Calculated properties

We ran r2SCAN meta-GGA on O_{N} in TiHfCN [#160] (25% O) and found that its lattice constant a is 3.147 Å, its lattice constant c is 15.39 Å, its mean distance from the doped site to its 6 nearest neighbours is 2.284 Å and its change in volume per atom is 0.354 %.

We ran DFT-LDA on RuIr5 [#12] and found that its lattice constant a is 4.652 Å, its lattice constant b is 8.062 Å, its lattice constant c is 4.651 Å, its density is 21.45 g/cm³, its mean distance to the nearest neighbour is 2.675 Å and its β of the conventional cell is 109.5 °.

We ran DFT-LDA on Al substituting for Si (site 3 of 6) in Si6CGe5 [Cm] (1 in 18) and found that its lattice constant a is 10.54 Å, its lattice constant b is 3.705 Å, its lattice constant c is 12.37 Å, its mean distance from the doped site to its 4 nearest neighbours is 2.391 Å and its change in volume per atom is 0.415 %.

Experimentally, PdPb2 (I4/mcm) has a = 6.849, c = 5.833 Å (CuAl2 type, X-ray diffraction). When PdPb2 [#140] is calculated with GGA-PBE, the lattice constant a is 7.013 Å and the lattice constant c is 5.950 Å.

We ran GGA-PBEsol on Ag_{Ge} in rutile GeO2 (1 in 8) and found that its lattice constant a is 4.463 Å, its lattice constant c is 2.928 Å, its mean distance from the doped site to its 6 nearest neighbours is 2.024 Å and its change in volume per atom is 3.126 %.

We ran GGA-PBEsol on CdZnSeTe [#156] and found that its lattice constant a is 4.271 Å and its lattice constant c is 14.11 Å.

When YScCo4B4 [#123] is calculated with GGA-PBE, the lattice constant a is 3.513 Å and the lattice constant c is 8.957 Å.

Experimentally, BaTiO3 (R3m) has a = 5.655, c = 6.955 Å (diffraction). Experimentally, BaTiO3 (perovskite, P4mm) has a density of 6.02 g/cm³. We ran GGA-PBEsol on rhombohedral BaTiO3 [R3m] and found that its lattice constant a is 5.658 Å, its lattice constant c is 6.956 Å, its density is 6.024 g/cm³, its mean distance to the nearest neighbour is 2.061 Å and its mean distance from Ba to its 12 nearest neighbours is 2.834 Å.